| Formula | Space group | System | Theory | Remark | Calculated Eg [eV] | experiment |
|---|---|---|---|---|---|---|
| trigonal InBN2 | P3m1 | - | GW (G0W0 from PBE) | - | 1.6 | - |
| orthorhombic Sc3Ta3Bi2 | Amm2 | pressurized to 2 GPa | rSCAN | - | 0.0 | - |
| In2AlP3 | Imm2 | - | HSE06@PBE | - | 2.1 | - |
| rhombohedral ordered In0.8Ga0.2Bi | R3m | at the lattice parameters of In4GaSb5 | PBE | - | 0.0 | - |
| monoclinic Ge3C2 | Cm | - | optB88-vdW | - | 0.0 | - |
| InSbTe3 | - | freestanding sheet, +3.2% in-plane biaxial strain | PBE+D3(BJ) | - | 0.5 | - |
| orthorhombic SrYIr4C4 | F222 | pressurized to 6 GPa | PBEsol | - | 0.0 | - |
| trigonal HgZn2SeTe2 | P3m1 | pressurized to 6 GPa | B3LYP | - | 1.0 | - |
| rock-salt InN | Fm-3m | at the lattice parameters of ScN | PBEsol | - | 0.9 | unstrained InN (wurtzite, P63mc): band gap 0.7 eV (298 K, approximate) |
| Hf2SSe3 | P3m1 | - | HSE06 | - | 1.0 | Hf2SSe3 (alloy, P-3m1): band gap 1.35 eV (300 K, optical absorption edge) |
| SnO | - | freestanding sheet, in-plane uniaxial ε = +4%, ⊥ shortest lattice translation | rSCAN | doubtful: it relaxed to a cell whose proportions differ from the given one's by over 8% | 2.9 | - |
| orthorhombic HfZrGe2O8 | Pmmm | - | PBE | - | 0.9 | - |
| rhombohedral NaCrSe2 | R-3m | under biaxial strain of +3% in the (0001) plane | HSE06 | - | 1.4 | - |
| 14H-SiC | - | under biaxial strain of -1.6% in the (0001) plane | PBE0@PBE | - | 3.3 | unstrained SiC (6H, P63mc): band gap 2.86 eV (300 K) |
| tetragonal BaSrTi2O6 | P4/mmm | under biaxial strain of +1.5% in the (001) plane | PBEsol | - | 1.8 | BaSrTi2O6 (alloy, Pm-3m): band gap 3.46 eV (film, optical absorption edge) |
| monoclinic LiSb3O8 | P2_1/c | pressurized to 6 GPa | mBJ | - | 3.0 | - |
| trigonal TaMoSe4 | P-3m1 | under biaxial strain of +1.5% in the (0001) plane | LDA | - | 0.0 | - |
| orthorhombic Sc3RhC4 | Immm | - | WC | - | 0.0 | - |
| 2H-ScCuO2 | - | under biaxial strain of +1.2% in the (10-10) plane | B3LYP | - | 4.1 | unstrained ScCuO2 (phase not stated): optical gap 3.3 eV |
| Fe2SnSi | P-6m2 | at 9 GPa | r²SCAN | - | 0.0 | - |
| HfSn3O8 | P-4m2 | - | HSE06@PBE | - | 2.5 | - |
| rhombohedral YSc2In2N5 | R-3m | under uniaxial strain of +2% in the [1-100] direction, other dimensions fixed | PBEsol | - | 1.2 | - |
| orthorhombic Hg5SSe2Te2 | Imm2 | - | PBEsol | - | 0.0 | - |
| cubic Cs2SiF6 | Fm-3m | - | r2SCAN+D3(BJ) | - | 8.2 | - |